| compound | symmetry | method | calculated smallest direct gap [eV] | observed |
|---|---|---|---|---|
| AgAlS2 | P3m1 | HSE06@PBE | 3.003 | AgAlS2 (I-42d): band gap 3.13 eV (single crystal, room-temperature gap) |